{"formula": "SnMoO4", "sg": "I41md, #109", "xc": "revTPSS", "total magnetic moment per atom [μB per atom]": 0.33}
{"formula": "Li2MnBr2Cl2", "sg": "Cmmm, #65", "case": "m/n superlattice, m = 1, n = 1", "xc": "HSE06", "total magnetic moment per atom [μB per atom]": 0.71}
{"formula": "CoPd2InSb", "sg": "P-6m2", "xc": "PBEsol", "remark": "doubtful", "total magnetic moment per atom [μB per atom]": 0.05}
{"formula": "PuGaSn", "sg": "P6/mmm, #191", "case": "m/n superlattice, m = 1, n = 1", "xc": "r²SCAN-L", "total magnetic moment per atom [μB per atom]": 1.87}
{"formula": "Ti2AgAu", "sg": "Pmm2", "case": "1 + 1 superlattice", "xc": "HSE06", "total magnetic moment per atom [μB per atom]": 0.71}
{"formula": "Mn2NiPdAl4", "sg": "Pmmm, #47", "case": "m/n superlattice, m = 1, n = 1", "xc": "LDA", "total magnetic moment per atom [μB per atom]": 0.46}
{"formula": "Mn2Mo2Fe", "sg": "P4/n, #85", "case": "m/n superlattice, m = 2, n = 2", "xc": "PBEsol", "total magnetic moment per atom [μB per atom]": 0.89}
{"formula": "NdHg", "sg": "Pm-3m", "xc": "PBEsol", "total magnetic moment per atom [μB per atom]": 1.87}
{"formula": "TiFe2Al", "sg": "P4/mmm, #123", "xc": "PBEsol", "total magnetic moment per atom [μB per atom]": 0.13, "expt.": "TiFe2Al (phase not stated): saturation moment per atom 0.0275 μB (4.2 K)"}
{"formula": "L12 FePt3", "sg": "Pm-3m, #221", "xc": "LDA (VWN)", "remark": "not the ground state", "total magnetic moment per atom [μB per atom]": 1.03, "expt.": "Fe0.25Pt0.75 (alloy, Fm-3m): saturation moment per atom 0.94 μB (4.2 K, magnetization)"}
{"formula": "CrFePt2", "sg": "Pmm2", "xc": "r2SCAN", "remark": "not the ground state", "total magnetic moment per atom [μB per atom]": 1.86}
{"formula": "MnSeS", "sg": "P-3m1, #164", "case": "m/n superlattice, m = 4, n = 4", "xc": "HSE06", "total magnetic moment per atom [μB per atom]": 1.00}
{"formula": "Lu2NbVCo8", "sg": "P-4m2, #115", "case": "m/n superlattice, m = 1, n = 1", "xc": "PBEsol+SOC", "total magnetic moment per atom [μB per atom]": 0.14}
{"formula": "Cu3FeSe2S2", "sg": "Cmm2, #35", "case": "m/n superlattice, m = 1, n = 1", "xc": "HISS", "total magnetic moment per atom [μB per atom]": 0.38}
{"formula": "WRh2Co", "sg": "Ama2, #40", "xc": "r²SCAN+rVV10", "total magnetic moment per atom [μB per atom]": 0.28}
{"formula": "VFeNiPt", "sg": "P4/mmm, #123", "case": "m/n superlattice, m = 1, n = 1", "xc": "rSCAN", "remark": "doubtful", "total magnetic moment per atom [μB per atom]": 0.21}
{"formula": "MnCo2Ga4", "sg": "P4/mmm, #123", "xc": "LDA", "total magnetic moment per atom [μB per atom]": 0.19}
{"formula": "Er2Ir3Ga", "sg": "R-3m", "xc": "HSE06", "total magnetic moment per atom [μB per atom]": 1.02}
{"formula": "Ca2Co3Pb", "sg": "R-3m, #166", "xc": "PBEsol", "total magnetic moment per atom [μB per atom]": 0.55}
{"formula": "Fe2ZnSi", "sg": "P4/mmm, #123", "xc": "PBEsol", "total magnetic moment per atom [μB per atom]": 0.34}
{"formula": "Ti3Mn3O", "sg": "P-31m, #162", "case": "m/n superlattice, m = 2, n = 2", "xc": "GAM", "total magnetic moment per atom [μB per atom]": 1.35}
{"formula": "Mn2CoRhZn4", "sg": "P4/mmm, #123", "case": "m/n superlattice, m = 1, n = 1", "xc": "HSE06", "total magnetic moment per atom [μB per atom]": 1.25}
{"formula": "VSeS", "sg": "P-3m1, #164", "case": "m/n superlattice, m = 4, n = 4", "xc": "vdW-DF-cx", "total magnetic moment per atom [μB per atom]": 0.20}
{"formula": "MnCr", "sg": "Pm-3m, #221", "case": "m/n superlattice, m = 1, n = 1", "xc": "PBEsol", "total magnetic moment per atom [μB per atom]": 0.15}